First-principles data

crystal, symmetry, theory, volume [Å³ per atom], observed
Nb5O7, Cmmm, DFT-r2SCAN, 12, -
monoclinic O5 Sc2 W1, "P2_1/c, monoclinic", DFT-r2SCAN, 11, -
tetragonal Ba4 Mo1 O12 Os1 Sc1 Zn1, "P4/mmm, tetragonal", r²SCAN+U+rVV10, 13, -
tetragonal Cu1 O2 Sr1, "P4_2/mmc, tetragonal", DFT-HSE06, 14, -
hexagonal Cu1 Fe1 O5 Rh2, "P-6m2, hexagonal", r²SCANh, 11, -
cubic Hf1 In1 Pt1, "F-43m, cubic", DFT-r2SCAN, 22, -
orthorhombic La1 Sr1, "Pbcm, orthorhombic", DFT-r2SCAN, 48, -
cubic La2 O9 Tc3, "I23, cubic", DFT-HSE06, 13, -
tetragonal In1 S5 Ta1 Tl2, "I4/mmm, tetragonal", DFT-r2SCAN, 29, -
orthorhombic B1 Mo3, "Cmcm, orthorhombic", DFT-r2SCAN, 13, -
K2LiTa3O9, Cmmm, DFT-r2SCAN, 13, -
rhombohedral Ge1 O3 Tc1, "R-3, rhombohedral", DFT-r2SCAN, 14, -
monoclinic Co1 Se4 Sr2, "P2_1/c, monoclinic", DFT-r2SCAN, 26, -
rhombohedral N1 P1 Ti2, "R-3m, rhombohedral", r²SCAN+rVV10, 12, -
orthorhombic K2 O1, "Fddd, orthorhombic", DFT-r2SCAN, 21, K2 O1 (Fm-3m): volume = 22.22 Å³/atom (diffraction)
orthorhombic Cr2 Nb1 O6, "Pbcn, orthorhombic", r²SCAN+U, 10, -
monoclinic C1 F7 Ti1, "P2, monoclinic", r²SCAN+U+rVV10, 13, -
monoclinic Al1 Cu1 Ga1 N4 P1, "Pc, monoclinic", DFT-r2SCAN, 10, -
Zn4MnO5, R3m, r²SCAN+U, 12, -
CaAu3BiF2, P4mm, DFT-r2SCAN, 19, -
orthorhombic S2 Sr1 Zn1, "Pmn2_1, orthorhombic", DFT-r2SCAN, 24, -
orthorhombic Ba1 Cu2 S3 Sr1, "P2_12_12_1, orthorhombic", DFT-HSE06, 23, -
CaMnO3, Pnma, r²SCAN+U, 10, -
Cs2TlInO4, I-4, DFT-r2SCAN, 21, -